Simulation summary

LDA run on PVSe₄ (space group P6̄m2, hexagonal) finished: density of states within about 0.2 eV of the Fermi level = 0.684 states/eV per atom, largest spin moment on one atom = 0.000 μB
PBEsol run on Sn₂CuAu (space group P3̄m1, trigonal), -3.6% uniaxial strain parallel to [0001] finished: volume = 20.0 Å³ per atom
PW91 run on FeNi (space group P4mm, tetragonal) finished: density of states within about 0.2 eV of the Fermi level = 0.748 states/eV per atom, spin polarisation near the Fermi level = -43.20 %, largest spin moment on one atom = 2.658 μB [measured: FeNi (alloy, Fm-3m): ordered moment 2.6 μB (for Fe, neutron diffuse scattering)]
PBE+U run on GaAl₃Cu₄O₈ (space group P3̄m1, trigonal) finished: computed band gap = 1.75 eV [measured: CuAl0.75Ga0.25O2 (alloy, R-3m): band gap 3.17 eV (optical absorption)]
MACE-MPA-0 (machine-learned potential) run on Co₂Zr (space group Fd3̄m, cubic) finished: volume = 13.9 Å³ per atom [measured: volume 13.89 Å³/atom (diffraction)]
PBEsol run on TiSi (space group Cmmm, orthorhombic), -3.6% uniaxial strain parallel to [001] finished: density of states within about 0.2 eV of the Fermi level = 0.602 states/eV per atom, mean Fermi velocity = 4.424 10⁵ m/s, uniaxial stress, positive in tension = -6.411 GPa
PBE run on AgAu (space group P6₃/mmc, hexagonal) finished: density of states within about 0.2 eV of the Fermi level = 0.285 states/eV per atom, mean Fermi velocity = 8.196 10⁵ m/s
PBE run on Co3Sn2S2 (space group R-3m), +1% biaxial strain in the (0001) plane, other dimensions held finished: mean distance to the nearest neighbour = 2.323 Å, shortest distance from Sn to its first shell of neighbours = 2.699 Å, longest distance from Sn to its first shell of neighbours = 2.894 Å
PET-MAD-S 1.6 (machine-learned potential) run on Zn₂PdTi (space group Fm3̄m, cubic), +2.4% uniaxial strain parallel to [110] finished: energy relative to the unstrained cell = 2.062 meV/atom, uniaxial stress, positive in tension = 2.082 GPa
SevenNet-l3i5 (machine-learned potential) run on AlLaO₃ (space group P3m1, trigonal) finished: energy of formation = -2.78 eV per atom [measured: AlLaO3 (perovskite, R-3c): formation enthalpy -1801.6 kJ/mol, or -3.7345 eV/atom (298 K)]
PBE run on CuCaOS (space group Cmcm, orthorhombic) finished: volume = 15.5 Å³ per atom
r2SCAN+rVV10 run on Re₂Ta₂SeTe₇ (space group P3m1, trigonal), at 3 GPa finished: lattice constant a = 3.584 Å, lattice constant c = 26.16 Å, density = 9.736 g/cm³, mean distance to the nearest neighbour = 2.694 Å, shortest distance from Se to its first shell of neighbours = 2.524 Å, longest distance from Se to its first shell of neighbours = 2.524 Å
HSE06@PBE run on SnGe2SiO8 (space group Cmm2), +1% biaxial strain in the (001) plane finished: computed smallest direct gap = 3.103 eV
r2SCAN run on HfPbO₃ (space group P4mm, tetragonal) (remark: doubtful: it includes the strain energy of another functional's geometry) finished: energy relative to the Pm-3m structure = -30.52 meV/atom
GFN1-xTB (tight binding) run on wurtzite GaP finished: energy relative to the zinc blende structure = 7.10 meV/atom
SevenNet-l3i5 (machine-learned potential) run on AlCo₂Nb (space group P4/mmm, tetragonal) (remark: without LO-TO splitting) finished: top optical phonon = 298 cm⁻¹
revPBE run on W4Ag3 (space group Fmm2) finished: density of states within about 0.2 eV of the Fermi level = 0.600 states/eV per atom
PBE run on GaIn₃SbAs₃ (space group R3m, rhombohedral), (0001) in-plane biaxial strain of -0.5% finished: energy relative to the unstrained cell = 0.519 meV/atom, mean in-plane stress, positive in tension = -0.534 GPa
PBE+D3(BJ) run on Pt₃SSe₅ (space group R3, rhombohedral), (0001) in-plane biaxial strain of +1.5% finished: strain normal to the (0001) plane = -2.055 %
PBE+D3(BJ) run on Bi₂SnP₂I₂ (space group R3m, rhombohedral) finished: volume = 28.5 Å³ per atom
PBEsol run on BiMnO3 (space group R3) (remark: not the ground state; doubtful: the cells may differ in a second way, such as a distortion that only some of them made, so their differences needn't come from the stated change) finished: net moment = 0.20 μB per atom [measured: BiMnO3 (perovskite): saturation moment per atom 0.72 μB]
PBE run on NbZrN₂ (space group P4/mmm, tetragonal), -2% uniaxial strain parallel to [110] (remark: without LO-TO splitting) finished: top optical phonon = 562 cm⁻¹
MS2 run on CuTe (space group Fm3̄m, cubic) (remark: doubtful: it includes the strain energy of another functional's geometry) finished: energy of formation = 0.00 eV per atom [measured: CuTe (Pmmn): formation enthalpy -23.6 kJ/mol, or -0.1223 eV/atom (powder, 298 K, emf)]
AM05 run on n = 2 Ruddlesden–Popper Ti₂Sr₃O₇, ε_biax = +2% in the (001) plane, all other strains zero finished: hole mass (harmonic mean over directions) = 1.422 m_e